Simulation summary

compound, symmetry, case, measured, functional, atomic volume [A^3/atom]
TiSiC2, R3m, +1.5% biaxial strain in the (0001) plane, -, DFT-PBEsol, 11.8
A15 IrMo3, -, -, -, DFT (r2SCAN), 15.3
cadmium telluride, -, -, volume = 34.01 Å³/atom (diffraction), DFT (r2SCAN), 34.9
K2Te, Fm-3m, -1% uniaxial strain along [001], unstrained K2Te (Fm-3m): volume = 45.15 Å³/atom (diffraction), DFT-PBEsol, 43.6
calcium oxide, -, at a pressure of 10 GPa, "CaO (Fm-3m) at ambient pressure: volume = 13.92 Å³/atom (298 K, diffraction)", DFT-PBEsol, 12.6
rock salt strontium sulfide, -, -, volume = 27.26 Å³/atom (diffraction), SevenNet-0 (machine-learned potential), 27.9
cubic perovskite potassium tantalate, -, ε_biax = -3.6% in the (001) plane, "unstrained KTaO3 (Pm-3m): volume = 12.69 Å³/atom (298 K, diffraction)", CHGNet 0.3.0 (machine-learned potential), 12.4
indium nitride, -, -, volume = 15.39 Å³/atom (diffraction), revPBE+D3(BJ), 15.7
WTa7, Im-3m, -, -, DFT-PBEsol, 17.3
PdLi2O2, Immm, uniaxial strain ∥ [010]: -1.5%, unstrained PdLi2O2 (Immm): volume = 10.41 Å³/atom (diffraction), MACE-MPA-0 (machine-learned potential), 10.7
Al2InScN4, R3m, -, -, PET-MAD-S 1.6 (machine-learned potential), 10.1
barium-I, -, -, "volume = 63.44 Å³/atom (300 K, diffraction)", rSCAN, 66.5